tungsten ditelluride, sheet by revPBE => E_vac − E_F 4.26 eV
platinum disulfide [P-3m1], neutral platinum self-interstitial, supercell of 27 atoms, under sulfur-rich conditions by optB86b-vdW (remark: doubtful: it includes the strain energy of another functional's geometry) => formation energy E_f 4.55 eV
YFe4Al8 [I4/mmm], neutral Al vacancy (14-fold site), 26-atom cell, from the pure elements by MACE-MPA-0 (machine-learned potential) => formation energy E_f 1.97 eV
(110)-oriented IrRh surface [Pmmm], film thickness 8.9 Å by DFT-PBE => surface energy σ 2.18 J m⁻²
Bi2Te2Se [R-3m], sheet, 1L nanosheet by PBE+D3 => calculated electronic band gap 0.93 eV [experimental value: bulk Bi2Te2Se (kawazulite, rhombohedral tetradymite-type, R-3m): band gap = 0.3 eV (single crystal, 295 K, infrared reflectance with Kramers-Kronig analysis)]
(11-20)-oriented PtSeTe surface [P-3m1], film thickness 5.9 Å by DFT-PBE => calculated electronic band gap 0.00 eV
(010)-oriented Ga2InP2As surface [Imm2], film thickness 18.0 Å by HSE06@PBE => ionization potential 5.38 eV
Rh2CoNi2Al5 [C2/m], (100) surface, 17.6 Å film by PW91 (remark: doubtful: it includes the strain energy of another functional's geometry) => surface energy σ 1.88 J m⁻²
(001)-oriented silver pertechnetate surface [I41/a], film thickness 11.1 Å by DFT-r2SCAN => ionization potential 6.97 eV
(11-20)-oriented InGaMgO4 surface [R3m], film thickness 5.0 Å by PBE0 => ionization potential 7.11 eV
Sn4Se5S3 [Cm], sheet, 2 layers by HSE06@PBE => calculated electronic band gap 1.37 eV
Ge3Si7 [R3m], substitutional phosphorus impurity at the germanium site (site 2 of 3), substitution level 1/9 by DFT-PBE => cell length a 3.920 angstrom, length of lattice vector c 47.82 angstrom, mean dopant–neighbour distance over the 4 closest atoms 2.352 angstrom, relative change in mean atomic volume -1.134 %
gallium nitride, neutral missing nitrogen atom, supercell of 36 atoms, under gallium-rich conditions by DFT-PBE => formation energy E_f 2.65 eV
(10-10)-oriented InGaS3 surface [R32], film thickness 5.6 Å by PET-MAD-S 1.6 (machine-learned potential) => surface energy σ 0.09 J m⁻²
(11-20)-oriented GaBP2 surface [R3m], film thickness 3.5 Å by DFT-PBEsol => calculated electronic band gap 1.51 eV
fluorite-type cobalt disilicide [Fm-3m] by DFT-PBEsol => average volume per atom 12.5 Å³/atom [experimental value: volume = 12.87 Å³/atom (diffraction)]